## Nb₃B₄ (Immm, no. 71), -1.6% biaxial strain in the (100) plane
MACE-MPA-0 (machine-learned potential) results
volume: 10 Å³ per atom
lab value: unstrained Nb3B4 (Immm): volume 10.97 Å³/atom (diffraction)

## In₄AsSb₃ (R3m, no. 160)
LDA results
volume: 32 Å³ per atom

## K2HgBr4 (C2/m)
r²SCAN results
volume: 34 Å³ per atom

## Cs₂HfCl₄Br₂ (C2/m, no. 12)
PBEsol results
volume: 32 Å³ per atom

## Mg₂PN₃ (Cmc2₁, no. 36), +2% biaxial strain in the (100) plane
TM results
volume: 11 Å³ per atom
lab value: unstrained Mg2PN3 (Cmc21): volume 10.87 Å³/atom (diffraction)

## MnAl (Pm-3m, no. 221), -1.6% biaxial strain in the (110) plane
PBEsol results
volume: 12 Å³ per atom

## PdIn₂F₆ (Fm-3m, no. 225)
r²SCAN results
volume: 17 Å³ per atom

## Si (Ia-3), -0.8% biaxial strain in the (001) plane
vdW-DF2 results
volume: 20 Å³ per atom
lab value: unstrained Si (Ia-3): volume 18.26 Å³/atom (diffraction)

## Mg3Pt2Cu (Cmmm)
mBEEF results
volume: 15 Å³ per atom

## CsScSSe (R3m)
MS-B86bl results
volume: 29 Å³ per atom

## SrAsH (P2₁/m, no. 11)
rVV10+SOC results
volume: 23 Å³ per atom

## LiAg₄F₅ (I4/m, no. 87)
SevenNet-l3i5 (machine-learned potential) results
volume: 14 Å³ per atom

## Ba₄CaTe₅ (I4/mmm, no. 139), +1.6% biaxial strain in the (110) plane
rev-vdW-DF2 results
volume: 43 Å³ per atom

## Hf₂SnSb₃ (P-4m2, no. 115), +2.25% biaxial strain in the (100) plane
PET-OMAD-S (machine-learned potential) results
volume: 24 Å³ per atom

## Li2CdSnSe2Te2 (C2)
SevenNet-0 (machine-learned potential) results
volume: 30 Å³ per atom

## Ta₂HfW₅ (Pmm2, no. 25)
MS-B86bl results
volume: 17 Å³ per atom

## HfIrCu (Cmcm, no. 63), +0.8% biaxial strain in the (010) plane
r²SCAN results
volume: 16 Å³ per atom

## TiRhCuGa (F-43m, no. 216), -1.2% biaxial strain in the (111) plane
r²SCAN results
volume: 14 Å³ per atom

## Ag2LiAsTeSe3 (P1)
r²SCAN results
volume: 26 Å³ per atom

## CdN₆ (C2, no. 5), at 10 GPa
PBEsol results
volume: 11 Å³ per atom

## BeCd₂Hg₂Te₅ (P1, no. 1)
PET-OMat-S (machine-learned potential) results
volume: 33 Å³ per atom

## In₂Ga₂As₃Sb (P3m1, no. 156)
SG4 results
volume: 27 Å³ per atom

## Li4OBr2 (I4/mmm), +0.75% uniaxial strain along [110]
PET-MAD-S 1.6 (machine-learned potential) results
volume: 15 Å³ per atom

## ZrV2C (Cmcm)
PET-OMat-S (machine-learned potential) results
volume: 13 Å³ per atom